r2SCAN+D3(BJ) gives rhombohedral vanadium(IV) sulfide (R3m, No. 160) (-2.4% [11̄00] uniaxial strain) a magnetic moment of 0.32 μB/atom.

mTASK gives BeCu2SnTe4 (I-42m) a computed band gap of 0.00 eV.

HSE gives α-stannous sulfide (at p = 3 GPa) a computed smallest direct gap of 1.294 eV. In the lab, SnS (alpha-SnS, orthorhombic Pnma) at ambient pressure shows a smallest direct gap of 1.39 eV (single crystal, 27 K, spectroscopic ellipsometry).

SevenNet-0 (machine-learned potential) gives Sc2HfO (P63/mmc) (remark: doubtful: it relaxed to a cell whose proportions differ from the given one's by over 8%) a bulk modulus of 150 GPa.

DFT-LDA predicts that orthorhombic Al₃InP₂As₂ (Cmm2, No. 35) has a computed band gap of 1.31 eV.

r²SCAN gives rhombohedral Ag₃Pt₅ (R3̄m, No. 166) a formation energy of -0.05 eV/atom.

GGA-PBEsol gives barium monoferrite (BaFe2S4) (I4/m) a formation energy of -1.01 eV/atom.

GGA-PBEsol gives orthorhombic GaInP₂ (Cmmm, No. 65) (at p = 6 GPa) a volume of 22.2 Å³/atom.